Calculated properties

| formula | symmetry | system | method | result | expt. |
|---|---|---|---|---|---|
| Ca4Bi2O9 | P-3c1 | - | DFT-HSE06 | theoretical minimum direct band gap 3.25 eV | - |
| TaTlCl6 | No. 15 | - | DFT-HSE06 | theoretical band-gap energy 3.8 eV | - |
| TmVO4 | I41/amd | - | r2SCAN+U | volume per atom 13 Å^3/atom | volume 12.66 Å³/atom (diffraction) |
| NaYMo2O8 | I-4 | - | r2SCAN+rVV10 | ρ 4.82 g/cm3; formation energy with respect to competing phases -57 meV per atom; atomisation energy per atom 6.02 eV/atom | - |
| Bi2SeS2 | Pnma | - | r2SCAN+rVV10 | K_0 36 GPa | - |
| W2InKO8 | No. 164 | - | DFT-r2SCAN | net magnetization 0.0 Bohr magnetons per atom | - |
| kotoite-type Co3B2O6 | - | - | DFT-HSE06 | volume per atom 10 Å^3/atom | volume 9.49 Å³/atom (diffraction) |
| SnSr4N4 | No. 2 | - | AMSET without the carriers' screening of phonons (r2SCAN's bands fitted to HSE06's, with spin-orbit coupling) | p-type carrier mobility at 600 K computed with AMSET 1 cm2/V·s; AMSET power factor S²σ at optimal hole doping at 600 K 2.8 μW/(cm K²); AMSET thermopower at 600 K for 10¹⁹ cm⁻³ hole doping 508 μV/K; peak p-type ZT at 600 K with an assumed lattice thermal conductivity 0.16; hole mobility μ_h at 600 K along the second-highest-mobility axis (AMSET) 1 cm2/V·s; intrinsic hole–polar-phonon scattering rate at 600 K 427.8 per ps | - |
| Ca5Sb3 | P63/mcm | - | DFT-r2SCAN | G-modulus 27 GPa; Young's modulus of elasticity 66 GPa | - |
| Zr2Se3S3 | Pm | - | r2SCAN+rVV10 | formation energy per atom -1.3 eV/atom | - |
| Ti3La4O12 | No. 148 | - | HSEsol | theoretical minimum direct band gap 4.60 eV; bandgap calculated with spin–orbit coupling (SOC) 4.57 eV; ρ 6.55 g/cm3; formation energy with respect to competing phases 7 meV per atom | optical gap 3.9 eV (at an unstated temperature, from a diffuse-reflectance Tauc plot, on a powder), band gap 3.95 eV (powder, diffuse reflectance onset) |
| Sc6Zr2O | C2/m | (20-1) surface | DFT-r2SCAN | γ_surf 1.4 J/m2 | - |